Q: What does PBEsol give for diamond-cubic Ge?
A: The bulk modulus is 67 GPa.
As measured, it has a bulk modulus of 77 GPa (experimental reference value).

Q: What does PBEsol give for AlB2-type HfB<sub>2</sub>?
A: The bulk modulus is 266 GPa.
When HfB2 (P6/mmm) is measured, the bulk modulus is 210 GPa (298 K, derived from measured Young's and shear moduli; common value for TiB2, ZrB2 and HfB2).

Task: estimate the PBEsol result for hcp Ti.
Answer: bulk modulus 120 GPa
When it is measured, the bulk modulus is 107.3 GPa (hcp, single crystal, 298 K, adiabatic).

Task: estimate the PBEsol result for trigonal intermetallic Ga<sub>2</sub>Cu (P-3m1).
Answer: bulk modulus 93 GPa

Task: estimate the PBEsol result for trigonal indium aluminum phosphide (In<sub>3</sub>AlP<sub>4</sub>) (P3m1).
Answer: bulk modulus 71 GPa

Task: estimate the PBEsol result for tetragonal Zn<sub>2</sub>TeS (P-4m2).
Answer: bulk modulus 62 GPa

Task: estimate the PBEsol result for B2 TiRu.
Answer: bulk modulus 235 GPa

Q: What does PBE give for AlSb (F-43m)?
A: The bulk modulus is 50 GPa.
Experimentally, it has a bulk modulus of 59.2 GPa.

Task: estimate the PBEsol result for rock-salt ZnO.
Answer: bulk modulus 188 GPa
As measured, ZnO (Fm-3m) has a bulk modulus of 202.5 GPa (powder, 300 K, high-pressure X-ray diffraction).

Task: estimate the PET-OMAD-S (machine-learned potential) result for cubic intermetallic AgPb<sub>3</sub> (Pm-3m).
Answer: bulk modulus 47 GPa

Q: What does PET-MAD-S 1.6 (machine-learned potential) give for trigonal Zr<sub>3</sub>CN<sub>2</sub> (P-3m1)?
A: The bulk modulus is 215 GPa.

Task: estimate the PBEsol result for tetragonal AgPN<sub>2</sub> (I-42d).
Answer: bulk modulus 200 GPa